DFT results

3R-NbSe<sub>2</sub>, two-dimensional crystal, 3 layers by MS2 → work function 5.69 eV; vs lab value: NbSe2 (P63/mmc): work function = 5.9 eV